DFT-HSE06 gives SnBiSbTe$_{4}$ (R3m) a calculated energy band gap of 0.51 eV. As measured, YScO3 (phase not stated) has a band gap of 5.8 eV (film, co-sputtered on Ge). B3LYP predicts that yttrium scandium oxide (YScO$_{3}$) (R$\bar{3}$) has a calculated energy band gap of 6.53 eV. Experimentally, bulk As2Se3 (P21/c) has a band gap of 1.8 eV. HSE06@PBE predicts that a sheet of As$_{2}$Se$_{3}$ (P2$_{1}$/c) (1-layer) has a calculated energy band gap of 2.19 eV. HSE06@PBE predicts that GeCO$_{4}$ (Cc) has a calculated energy band gap of 5.21 eV. DFT-PBE predicts that beta-pyrochlore CsW$_{2}$O$_{6}$ has a calculated energy band gap of 0.00 eV. DFT-HSE06 gives HfTiBr5Cl3 (P1) a calculated energy band gap of 2.80 eV. DFT-HSE06 predicts that the Mg$_{2}$AsCl(11$\bar{2}$0) surface (R3m) (thickness t = 6.5 Å) has a calculated energy band gap of 1.32 eV. PW91 predicts that TiSiO4 (Cmmm) has a calculated energy band gap of 1.10 eV. r2SCAN+rVV10 predicts that a sheet of In$_{3}$Ga$_{3}$Se$_{4}$Te$_{2}$ has a calculated energy band gap of 1.83 eV. HSE06@PBE predicts that a sheet of ordered GeSe$_{0.5}$Te$_{0.5}$ (P2$_{1}$/m) (1-layer) has a calculated energy band gap of 0.90 eV. DFT-r2SCAN predicts that the (010) surface of Hf2TiCN2 (Imm2) (4.5 Å film) has a calculated energy band gap of 0.00 eV. As measured, bulk BaCd2P2 (P-3m1) has a band gap of 1.51 eV (extrapolated with Varshni's formula, for 0 K, by photoluminescence). DFT-PBEsol gives a (11$\bar{2}$0) slab of barium cadmium phosphide (BaCd$_{2}$P$_{2}$) (P$\bar{3}$m1) (thickness t = 6.7 Å) a calculated energy band gap of 0.50 eV.